Simulation summary

At the DD-r2SCANH with spin-orbit coupling level, beta-CuI in P-3m1, no. 164 shows a bandgap difference (lowest direct − fundamental, DD-r2SCANH) of 0.00 eV.
At the DFT (r2SCAN) level, the (110) surface of SrCu2Al2 in I4/mmm shows a work function Φ of 3.60 eV.
According to DFT (r2SCAN), the (10-10) face of Zr<sub>30</sub>In<sub>5</sub>CBi<sub>18</sub> in P-31m, no. 162 has a work function Φ of 4.02 eV.
According to DFT (r2SCAN), Zr3AlGe2Si3 in Cmcm has a rigidity modulus of 91 GPa and an E-modulus of 219 GPa.
At the hybrid DFT (HSE06) level, Ba<sub>2</sub>Ca<sub>3</sub>Si<sub>2</sub>N<sub>6</sub> in C2/c, no. 15 shows a theoretical band-gap energy of 2.80 eV.
At the HSEsol level, SnSO4 in Pnma shows a volume per atom of 15.1 Å^3/atom. Experimentally, it has a volume of 13.87 Å³/atom (diffraction).
At the DFT (r2SCAN) level, dilute-limit Cu incorporation in Ti<sub>2</sub>BC in Cmcm, no. 63 shows a copper heat of solution of 1.69 eV, a ΔH<sub>sol</sub>(Cu) at saturation of 1.79 eV, a misfit volume of Cu of 7.8 Å³ and a solution enthalpy difference (at saturation minus from the element) of 0.10 eV.
At the r2SCAN+rVV10 level, a neutral Te vacancy in Tm12SbTe20 in P2/m (remark: 4f moments left out) shows a vacancy-induced change in total magnetic moment of 0.00 Bohr magnetons.
According to DFT (r2SCAN), LiMgZn<sub>2</sub>AlSe<sub>5</sub> in P3m1, no. 156 has a theoretical band-gap energy of 0.72 eV.
According to hybrid DFT (HSE06), Na<sub>6</sub>SrBr<sub>8</sub> in Fm-3m, no. 225 has a theoretical smallest direct gap of 5.50 eV.
At the r2SCAN+rVV10 level, Sr<sub>4</sub>Al<sub>2</sub>Ge<sub>2</sub>S<sub>3</sub> in P-3m1, no. 164 shows a net magnetic moment μ of 0.00 μ_B/atom.
At the DFT (r2SCAN) level, Nb<sub>20</sub>Co<sub>3</sub>Pt<sub>6</sub>Al in Pm, no. 6 (remark: the magnetic order is undecided) shows a max. atomic moment of 1.53 Bohr magnetons, a magnetization of 0.03 T, a magnitude of the spin polarisation P at the Fermi energy of 7 % and an energy advantage of parallel spin alignment over the best alternative arrangement of -14 meV per magnetic atom.
At the r2SCAN+rVV10 level, BaO in F-43m, no. 216 (face: (0 0 1)) shows a surface energy of the most stable (001) termination of 0.87 J m⁻².
According to DFT (r2SCAN), BaSc<sub>2</sub>Hf<sub>2</sub>N<sub>5</sub> in R-3m, no. 166 has a volume per atom of 13.0 Å^3/atom.
According to DD-r2SCANH with spin-orbit coupling, AgGaOS in P2<sub>1</sub>/c, no. 14 has a theoretical band-gap energy of 2.43 eV.
According to DFT (r2SCAN), HgIn<sub>2</sub>SnS<sub>6</sub> in I4<sub>1</sub>/amd, no. 141 has a volume per atom of 24.1 Å^3/atom.
At the DFT (r2SCAN) level, AcOCl in P4/nmm, no. 129 shows a volume per atom of 21.6 Å^3/atom. Experimentally, it has a volume of 21.31 Å³/atom (diffraction).
At the HSE06+D3 level, ordered CuIn<sub>0.5</sub>Al<sub>0.5</sub>Te<sub>2</sub> in I-42m, no. 121 shows a net magnetic moment μ of 0.00 μ_B/atom.
According to DFT (r2SCAN), Cu5Nb4O12 in C2/m has a rigidity modulus of 31 GPa and an E-modulus of 86 GPa.
At the r2SCAN+rVV10 level, Pb<sub>9</sub>TiO<sub>11</sub> in P4, no. 75 shows a rigidity modulus of 20 GPa and an E-modulus of 49 GPa.
According to DFT (r2SCAN), AuW2Ta4Te in Cmcm has a volume per atom of 19.0 Å^3/atom.
According to DFT (r2SCAN), VNiSi in P-62m, no. 189 (no spin) has a ΔE<sub>f</sub> of -0.56 eV per atom.
At the hybrid DFT (HSE06) level, GeNb2Mo2S8 in Imm2 shows a theoretical smallest direct gap of 0.58 eV.
According to DFT (r2SCAN), ScGa<sub>3</sub>Al<sub>2</sub> in P-3m1, no. 164 has a ΔE<sub>f</sub> of -0.28 eV per atom.